Ca2ZnSn (P4/mmm), neutral Ca-on-Sn antisite, 32-atom cell by DFT (PBEsol) => density of electronic states g(E) within roughly 0.4 eV on either side of the Fermi level 0.466 states/eV per atom
Ta2SnO6 (C2/m), (010) surface, 3.8 Å film by mBEEF => ionization potential (IP) 6.1 eV
trigonal Eu₂O₂S(10-11) surface (P-3m1, trigonal), 5.9 Å film by HSE06 hybrid DFT => maximum spin magnetic moment on a single atom 6.002 μ_B
tetragonal SrHfIr₂Al (I-4m2, tetragonal), neutral Hf vacancy (VHf), 25-atom cell, from the pure elements by PET-OMat-S (machine-learned potential) => defect formation enthalpy ΔHf 3.2 eV
monoclinic Co₃NiP₄ (Pm, monoclinic), neutral Ni vacancy (VNi), 32-atom cell by HISS => density of electronic states g(E) within roughly 0.4 eV on either side of the Fermi level 0.285 states/eV per atom
NbMo₄SSe₉, neutral Mo-on-Se antisite (MoSe) (site 2 of 5) in a sheet, 30-atom cell, from the pure elements by vdW-DF-C09 (remark: doubtful: it includes the strain energy of another functional's geometry) => defect formation enthalpy ΔHf 4.1 eV
KF (Pm-3m), (110) surface, 11.2 Å film by HSE06 hybrid DFT => theoretical minimum vertical band gap 6.239 eV [experiment: bulk KF (Fm-3m): band gap = 10.9 eV]
cubic Mg₃AgIn (Pm-3m, cubic), neutral Ag-on-In antisite (AgIn), 30-atom cell by r2SCAN meta-GGA => density of electronic states g(E) within roughly 0.4 eV on either side of the Fermi level 0.310 states/eV per atom
triclinic Y₃CuAl₃ (P-1, triclinic), Ga substituting for Al (GaAl) (next to 2 Al), 1 in 12 by N12 => ΔE_sub -0.5 eV
monoclinic In₂Ga₃P₄Sb (Cm, monoclinic), C substituting for P (CP) (site 4 of 4), 1 in 12 by r²SCAN+SOC => ΔE_sub 3.0 eV
rhombohedral Ti₆VMoC₄ (R3m, rhombohedral) by r²SCAN-L => density of electronic states g(E) within roughly 0.4 eV on either side of the Fermi level 0.764 states/eV per atom
cubic Cu₃AsSe₄ (P-43m, cubic) by SevenNet-0 (machine-learned potential) => GH 8.36 GPa, Young's modulus (Voigt–Reuss–Hill average) 23.88 GPa, second-order elastic constant C11 63.68 GPa, second-order elastic constant C12 52.01 GPa, second-order elastic constant C44 10.64 GPa, polycrystalline Poisson's ratio ν (Hill average) 0.429 [experiment: Cu3AsSe4 (I-42m): shear modulus = 25.2 GPa (298 K, ultrasound), Young's modulus = 70 GPa (298 K)]